Computed values

[mTASK] In4Ga4P7As (Cm), Mg substituting for In (site 3 of 4), 12.5% Mg: computed widest DOS gap near the Fermi level EF = 1.742 eV, computed energy of the lowest unoccupied state relative to the highest occupied state = 0.000 eV
[hybrid DFT (HSE06)] Mg3MoN4 (C2/m), neutral missing nitrogen atom (v_N) (site 2 of 3), supercell of 48 atoms (remark: doubtful): computed widest DOS gap near the Fermi level EF = 1.339 eV
[B3PW91] In2GaP2As (Cm), neutral missing indium atom (v_In) (site 4 of 4), supercell of 36 atoms (remark: doubtful): computed widest DOS gap near the Fermi level EF = 0.379 eV, computed energy of the lowest unoccupied state relative to the highest occupied state = 0.000 eV, net spin magnetization integrated over the cell = 1 Bohr magnetons
[hybrid DFT (HSE06)] BeS2Zn (I-42d), boron-for-zinc substitution, 1 in every 8 substituted: computed widest DOS gap near the Fermi level EF = 3.301 eV, computed energy of the lowest unoccupied state relative to the highest occupied state = 0.000 eV, maximum spin magnetic moment on a single atom = 0.206 Bohr magnetons
[DD-r2SCANH] Cd2GeSe4 (I-4): computed widest DOS gap near the Fermi level EF = 2.212 eV, computed energy of the lowest unoccupied state relative to the highest occupied state = 2.212 eV
[hybrid DFT (HSE06)] B7P4AsSb2 (Cm), neutral missing boron atom (v_B) (site 7 of 7), supercell of 42 atoms: computed widest DOS gap near the Fermi level EF = 0.474 eV, computed energy of the lowest unoccupied state relative to the highest occupied state = 0.000 eV
[DFT (r2SCAN)] In5Al2As6Sb (Cm): computed widest DOS gap near the Fermi level EF = 0.247 eV, computed energy of the lowest unoccupied state relative to the highest occupied state = 0.247 eV
[DFT (r2SCAN)] Ge2O3, isolated sheet: computed widest DOS gap near the Fermi level EF = 4.325 eV, computed energy of the lowest unoccupied state relative to the highest occupied state = 4.325 eV
[hybrid DFT (HSE06)] Na2PbMnCl6 (R3): computed widest DOS gap near the Fermi level EF = 4.521 eV, computed energy of the lowest unoccupied state relative to the highest occupied state = 4.521 eV, maximum spin magnetic moment on a single atom = 4.630 Bohr magnetons
[hybrid DFT (HSE06)] MgZn3S2Te2 (P3m1): computed widest DOS gap near the Fermi level EF = 1.053 eV, computed energy of the lowest unoccupied state relative to the highest occupied state = 1.053 eV
[hybrid DFT (HSE06)] Cd4HgTe5 (Cm), neutral H interstitial, 30-atom cell: computed widest DOS gap near the Fermi level EF = 1.054 eV, computed energy of the lowest unoccupied state relative to the highest occupied state = 0.000 eV; vs measured: undoped Cd4HgTe5 (alloy, F-43m): band gap = 1.05 eV (300 K, optical transmission)
[SCAN+rVV10] Mg2ZrTiO6 (P4mm), tantalum substituting for titanium (Ta_Ti), 1 in every 4 substituted: computed widest DOS gap near the Fermi level EF = 3.425 eV, computed energy of the lowest unoccupied state relative to the highest occupied state = 0.000 eV
[WC] GaAl4BP6 (P1): computed widest DOS gap near the Fermi level EF = 1.008 eV, computed energy of the lowest unoccupied state relative to the highest occupied state = 1.008 eV
[hybrid DFT (HSE06)] Mg3ZnO4 (C2/c): computed widest DOS gap near the Fermi level EF = 5.176 eV, computed energy of the lowest unoccupied state relative to the highest occupied state = 5.176 eV
[vdW-DF-C09] TlCrC2O6 (R-3): computed widest DOS gap near the Fermi level EF = 1.732 eV, computed energy of the lowest unoccupied state relative to the highest occupied state = 1.732 eV
[DFT (r2SCAN)] HfTi2GeO8 (Pmm2), N substituting for O (site 6 of 8), 1 in 32: computed widest DOS gap near the Fermi level EF = 2.089 eV, computed energy of the lowest unoccupied state relative to the highest occupied state = 2.089 eV
[hybrid DFT (HSE06)] delafossite silver aluminate (R-3m), tantalum substituting for silver (Ta_Ag), 1 in every 7 substituted (remark: doubtful): computed widest DOS gap near the Fermi level EF = 1.003 eV; vs measured: undoped AgAlO2 (3-layer polytype, R-3m): band gap = 3.2 eV (powder, diffuse reflectance)
[DFT (r2SCAN)] Bi3SbTe6 (P21/m), tin substituting for bismuth (Sn_Bi) (site 2 of 3), 1 in every 12 substituted: computed widest DOS gap near the Fermi level EF = 0.511 eV, computed energy of the lowest unoccupied state relative to the highest occupied state = 0.000 eV
[hybrid DFT (HSE06)] magnesium orthosilicate (Cmc21), germanium substituting for magnesium (Ge_Mg) (6-fold site), 1 in every 20 substituted: computed widest DOS gap near the Fermi level EF = 4.471 eV, computed energy of the lowest unoccupied state relative to the highest occupied state = 4.471 eV; vs measured: undoped Mg2SiO4 (forsterite, Pnma): band gap = 7.8 eV
[hybrid DFT (HSE06)] In3Ga2P2Sb3 (C2), lead substituting for indium (Pb_In) (site 1 of 2), 1 in every 9 substituted: computed widest DOS gap near the Fermi level EF = 0.391 eV, computed energy of the lowest unoccupied state relative to the highest occupied state = 0.000 eV
[DFT-PBEsol] Li2YScSe4 (P2/m): computed widest DOS gap near the Fermi level EF = 1.140 eV, computed energy of the lowest unoccupied state relative to the highest occupied state = 1.140 eV
[HLE16] Zn4S3Se (Cm): computed widest DOS gap near the Fermi level EF = 3.179 eV, computed energy of the lowest unoccupied state relative to the highest occupied state = 3.179 eV
[DFT-PBEsol] MgZn5SSe5 (Pm), neutral missing selenium atom (v_Se) (site 2 of 5), supercell of 24 atoms: computed widest DOS gap near the Fermi level EF = 1.320 eV, computed energy of the lowest unoccupied state relative to the highest occupied state = 1.320 eV
[hybrid DFT (HSE06)] Pb4Cd2Se3Te3 (Cm), neutral missing lead atom (v_Pb) (site 2 of 4), supercell of 36 atoms: computed widest DOS gap near the Fermi level EF = 0.876 eV, computed energy of the lowest unoccupied state relative to the highest occupied state = 0.000 eV
[HSE12] Rb2HgO2 (I4/mmm), cadmium substituting for mercury (Cd_Hg), 1 in every 9 substituted: computed widest DOS gap near the Fermi level EF = 3.994 eV, computed energy of the lowest unoccupied state relative to the highest occupied state = 3.994 eV
[hybrid DFT (HSE06)] CaAl2Te4 (I422), antimony substituting for tellurium (Sb_Te), 1 in every 16 substituted (remark: doubtful): computed widest DOS gap near the Fermi level EF = 0.857 eV
[PBE0] manganese(II) oxide (R-3m), neutral missing manganese atom (v_Mn), biaxially strained by -3.6% in the (0001) plane, cell of 28 atoms: computed widest DOS gap near the Fermi level EF = 2.262 eV, computed energy of the lowest unoccupied state relative to the highest occupied state = 0.000 eV, net spin magnetization integrated over the cell = 3 Bohr magnetons, maximum spin magnetic moment on a single atom = 4.501 Bohr magnetons; vs measured: undoped MnO (Fm-3m): band gap = 3.6 eV (298 K)
[DFT-PBEsol] Cs2LuAgCl6 (Fm-3m), neutral missing chlorine atom (v_Cl), supercell of 40 atoms: computed widest DOS gap near the Fermi level EF = 1.360 eV, computed energy of the lowest unoccupied state relative to the highest occupied state = 0.535 eV
[hybrid DFT (HSE06)] Ba2TlNbO6 (C2/m), chlorine substituting for oxygen (Cl_O) (4-fold site), 1 in every 24 substituted: computed widest DOS gap near the Fermi level EF = 2.129 eV, computed energy of the lowest unoccupied state relative to the highest occupied state = 0.000 eV
[hybrid DFT (HSE06)] Sr2CdO3 (Immm), neutral missing strontium atom (v_Sr), supercell of 30 atoms: computed widest DOS gap near the Fermi level EF = 2.445 eV, computed energy of the lowest unoccupied state relative to the highest occupied state = 0.357 eV, net spin magnetization integrated over the cell = 2 Bohr magnetons, maximum spin magnetic moment on a single atom = 0.381 Bohr magnetons
[PBE0] strontium hafnate (R-3), neutral missing strontium atom (v_Sr), supercell of 30 atoms: computed widest DOS gap near the Fermi level EF = 5.075 eV, computed energy of the lowest unoccupied state relative to the highest occupied state = 0.000 eV, net spin magnetization integrated over the cell = 2 Bohr magnetons, maximum spin magnetic moment on a single atom = 0.329 Bohr magnetons; vs measured: undoped SrHfO3 (cubic perovskite, Pm-3m): band gap = 6.1 eV
[r2SCAN+rVV10] SiO2 (C2/c), Br substituting for O (site 1 of 3), 4.17% Br: computed widest DOS gap near the Fermi level EF = 2.417 eV, computed energy of the lowest unoccupied state relative to the highest occupied state = 2.126 eV; vs measured: undoped SiO2 (phase not stated): band gap = 9.0 eV (indirect)